Simulation summary

According to EAM (force field), Zr4CoPd (P4/mcc) has a cell volume per atom of 19.7 Å^3/atom.

According to PBEsol, In2PAs (Cm) has a cell volume per atom of 26.7 Å^3/atom.

At the PBEsol level, Ba3In2Bi2Sb2 (Cm) shows a cell volume per atom of 36.2 Å^3/atom.

At the PBEsol level, lanarkite (Pb2SO5) shows a cell volume per atom of 15.6 Å^3/atom. As measured, it has a volume of 15.61 Å³/atom (diffraction).